Simulation summary

According to MACE-MPA-0 (machine-learned potential), NbSi4C2Ge3 (Imm2, no. 44) (remark: without LO-TO splitting) has a highest Γ-point phonon frequency of 581 cm^-1.

According to PBEsol, CsPbSb (R3m, no. 160) (remark: without LO-TO splitting) has a highest Γ-point phonon frequency of 140 cm^-1.

According to r²SCAN+D3(BJ), V2Te (P4/nmm, no. 129) (remark: without LO-TO splitting) has a highest Γ-point phonon frequency of 314 cm^-1.

At the HSE06 level, ZrNi2Si2 (I4/mmm, no. 139) (-1.5% biaxial strain parallel to (110)) (remark: without LO-TO splitting) shows a highest Γ-point phonon frequency of 504 cm^-1.

At the r²SCAN+D3(BJ) level, SiCl4 (C2/c, no. 15) (at 3 GPa) (remark: without LO-TO splitting) shows a highest Γ-point phonon frequency of 637 cm^-1.

According to r²SCAN+D3(BJ), CuCN (R3m) (on the lattice of AgCN) (remark: doubtful: it relaxed to a cell whose proportions differ from the given one's by over 8%; without LO-TO splitting) has a highest Γ-point phonon frequency of 2059 cm^-1.

According to r2SCAN, SrNbP2O8 (C2/m, no. 12) (remark: without LO-TO splitting) has a highest Γ-point phonon frequency of 1198 cm^-1.

According to HSE06, LiTlBr2 (Cmcm, no. 63) (remark: without LO-TO splitting) has a highest Γ-point phonon frequency of 330 cm^-1.

According to PBEsol, ScZr2Al6 (P6/mmm, no. 191) (remark: without LO-TO splitting) has a highest Γ-point phonon frequency of 425 cm^-1.

At the PET-OMAD-S (machine-learned potential) level, Ag2Zn3Al3 (R32, no. 155) (remark: without LO-TO splitting) shows a highest Γ-point phonon frequency of 366 cm^-1.

At the PBEsol level, PbGe3Si8 (P3m1) (remark: without LO-TO splitting) shows a highest Γ-point phonon frequency of 469 cm^-1.

According to PET-OMAD-S (machine-learned potential), Sb3AlPAs3 (R3m, no. 160) (remark: doubtful: it relaxed to a cell whose proportions differ from the given one's by over 8%; without LO-TO splitting) has a highest Γ-point phonon frequency of 391 cm^-1.

At the HSE06 level, TiVCr4 (F-43m) (on the lattice of TiTaCr4) (remark: without LO-TO splitting) shows a highest Γ-point phonon frequency of 407 cm^-1.

According to PBEsol, K3H2F (P-3m1, no. 164) (remark: without LO-TO splitting) has a highest Γ-point phonon frequency of 802 cm^-1.

According to HSE06, Zn5Ag (P4/mmm, no. 123) (remark: without LO-TO splitting) has a highest Γ-point phonon frequency of 168 cm^-1.

According to PBEsol, 33R-SiC (+1% (11-20) biaxial strain, out-of-plane dimension fixed) (remark: without LO-TO splitting) has a highest Γ-point phonon frequency of 920 cm^-1. Measurements on unstrained SiC (3C (zinc blende), F-43m) find a highest zone-centre phonon of 797.5 cm⁻¹ (292 K, FTIR reflectance).

According to PBEsol, ZnHgSn2O6 (R3, no. 146) (remark: without LO-TO splitting) has a highest Γ-point phonon frequency of 668 cm^-1.

According to PBEsol, TiGe2O6 (P-31m, no. 162) (remark: without LO-TO splitting) has a highest Γ-point phonon frequency of 743 cm^-1.

At the rVV10 level, ZnAsS3 (C2/m, no. 12) (+1% biaxial strain parallel to (001)) (remark: without LO-TO splitting) shows a highest Γ-point phonon frequency of 376 cm^-1.

According to HSE06, ZrIr2Pd (P4/mmm, no. 123) (remark: without LO-TO splitting) has a highest Γ-point phonon frequency of 218 cm^-1.

According to r2SCAN, calcite CaCO3 (R-3c, no. 167) (+1.5% biaxial strain parallel to (10-10)) (remark: without LO-TO splitting) has a highest Γ-point phonon frequency of 1438 cm^-1. Experimentally, CaCO3 (calcite, R-3c) has a highest zone-centre phonon of 1440 cm⁻¹ (powder, film, micro-Raman).

At the r²SCAN+D3(BJ)-ATM level, AgZnAsSe4 (I-4, no. 82) (remark: without LO-TO splitting) shows a highest Γ-point phonon frequency of 283 cm^-1.

According to PBEsol, Ta3MoN2 (P3m1, no. 156) (remark: without LO-TO splitting) has a highest Γ-point phonon frequency of 565 cm^-1.

According to optPBE-vdW, Pt2RhAl (P4/mmm, no. 123) (remark: without LO-TO splitting) has a highest Γ-point phonon frequency of 225 cm^-1.

According to HSE06, Sc3PdGa5 (P-62m, no. 189) (remark: without LO-TO splitting) has a highest Γ-point phonon frequency of 251 cm^-1.

According to PBEsol, WAl5 (R32, no. 155) (+3.6% [1-100] uniaxial strain, lateral dimensions fixed) (remark: without LO-TO splitting) has a highest Γ-point phonon frequency of 390 cm^-1.

According to optPBE-vdW, HfRuNiZn (Pmmm, no. 47) (remark: without LO-TO splitting) has a highest Γ-point phonon frequency of 231 cm^-1.

At the SevenNet-l3i5 (machine-learned potential) level, Ga2BAlN3Sb (Pm) (on the lattice of Ga2BAlN3As) (remark: without LO-TO splitting) shows a highest Γ-point phonon frequency of 855 cm^-1.

At the rVV10 level, Ti3S2Se3Te (P3m1, no. 156) (remark: without LO-TO splitting) shows a highest Γ-point phonon frequency of 332 cm^-1.

At the r2SCAN level, In3GaBi4 (P-43m, no. 215) (remark: without LO-TO splitting) shows a highest Γ-point phonon frequency of 166 cm^-1.

At the HSE06 level, Rb2SiF2Cl4 (C2/m, no. 12) (remark: without LO-TO splitting) shows a highest Γ-point phonon frequency of 852 cm^-1.

At the HSE06 level, WCr2 (Fd-3m) (remark: without LO-TO splitting) shows a highest Γ-point phonon frequency of 428 cm^-1.